UAsTe (space group P4/nmm, tetragonal), (001) biaxial strain, ε = +1.5%
functional: hybrid DFT (HSE06)
volume: 25.8 A^3/atom
observed: unstrained UAsTe (P4/nmm): volume 25.36 Å³/atom (diffraction)